We ran DFT (r2SCAN) on S3Y4 [C2/m] and found that its absorption of a small sphere in water (400 to 700 nm) is 38 μm²/μm³ and its absorption of a small sphere in water (700 to 1350 nm) is 5.8 μm²/μm³.
When BaNiS2 [P4/nmm] is calculated with DFT (r2SCAN), the interband ε2 (3 eV) is 3.2 and the interband ε2 (5 eV) is 6.3.
We ran hybrid DFT (HSE06) on trirutile CoO6Sb2 and found that its computed band gap is 1.9 eV. When it is measured, the optical gap is 1.82 eV (powder, UV-visible spectroscopy).
When LaPd2PtP [P4/nmm] is calculated with DFT (r2SCAN), the interband ε2 (3 eV) is 11 and the interband ε2 (5 eV) is 7.2.
When Ba3O6Ta [C2/m] is calculated with DFT (r2SCAN), the log moment slope with log volume is 0.30 and the hydrostatic bulk modulus is 88.5 GPa.
We ran DFT (r2SCAN) on Hf2Pd2AlBi [I-42d] and found that its gap slope with pressure is 8.2 meV/GPa, its computed gap slope with log volume is -1.02 eV, its computed least direct gap slope with log volume is -1.02 eV and its hydrostatic bulk modulus is 125 GPa.
When CuIrSiS4 [Imma] is calculated with DFT (r2SCAN), the mean electron mass is 0.49 m_e.
We ran DFT (r2SCAN) on La6PdRh4 [I-42m] and found that its interband ε2 (0.5 eV) is 57, its interband ε2 (0.75 eV) is 41, its interband ε2 (1 eV) is 26, its interband ε2 (1.25 eV) is 26, its interband ε2 (1.5 eV) is 25 and its interband ε2 (2 eV) is 21.